compound, symmetry, method, volume [Å³/atom], expt.
monoclinic AgLiS3Si, P2_1/c, r²SCAN+rVV10, 21, -
monoclinic Co2O3, C2/m, r²SCAN+U, 10, -
orthorhombic AsCoSc2, Pmmn, r2SCAN meta-GGA, 19, -
cubic O6Ra2TaZr, Fm-3m, r2SCAN meta-GGA, 15, -
rhombohedral In3N9Zr8, R-3m, r2SCAN meta-GGA, 14, -
Sc7PbB12Bi, P3m1, r²SCAN+rVV10, 12, -
cubic Ba2CaO6Se, Fm-3m, HSE06 hybrid DFT, 14, -
orthorhombic AlO3Sm, Pnma, HSE06 hybrid DFT, 10, volume = 10.46 Å³/atom (diffraction)
monoclinic F4Hg3Zn, P2_1/c, r²SCAN+rVV10, 16, -
Mg13Cd7Zn14SnSe35, P1, HSE06 hybrid DFT, 26, -
tetragonal Al2AsSb, P-4m2, r²SCAN+rVV10, 26, -
monoclinic Al7As16BiCuGa7, C2, HSE06 hybrid DFT, 23, -
rhombohedral As4Be3Ca2Sn, R-3m, r²SCAN+rVV10, 20, -
tetragonal Ca3CdO4, P4/nmm, r²SCAN+rVV10, 13, -
Pt2RhSi, Cmcm, r2SCAN meta-GGA, 15, -
VSi3, Cmcm, r2SCAN meta-GGA, 14, -
monoclinic AcAlCaHfO6, Pc, r2SCAN meta-GGA, 12, -
trigonal Co2FePt6, P-31m, r2SCAN meta-GGA, 14, -
orthorhombic AlAsMgTe, Pca2_1, r²SCAN+rVV10, 27, -
Cr5Te6, R-3, r2SCAN meta-GGA, 25, -
chair graphane (CH), -, r²SCAN+rVV10, 6, -
tetragonal Cd2Mg4Te7Tl2, I-4m2, r2SCAN meta-GGA, 34, -
orthorhombic LiP3, Cmcm, r²SCAN+rVV10, 19, -
rhombohedral CaLa2O6Sn, R-3, HSE06 hybrid DFT, 15, -
CaMnSi, P4/nmm, r²SCAN+rVV10, 20, volume = 20.81 Å³/atom (diffraction)
tetragonal Ga2MnRu, I4/mmm, r2SCAN meta-GGA, 14, -
monoclinic MgNa2O8P2Sr, C2/c, r2SCAN meta-GGA, 12, MgNa2O8P2Sr (P21/c): volume = 11.61 Å³/atom (diffraction)
rhombohedral BiNaNiO6Te, R3, HSE06 hybrid DFT, 12, -
trigonal B3N3Na2Se4Sn3, P321, r²SCAN+rVV10, 20, -
trigonal Ba2C3Sc6Te6, P-31m, r2SCAN meta-GGA, 24, -
rhombohedral O6Ra4Th, R-3c, r2SCAN meta-GGA, 22, -
Ge, I-43m, r²SCAN+rVV10, 25, "Ge (Fd-3m): volume = 22.63 Å³/atom (298 K, diffraction)"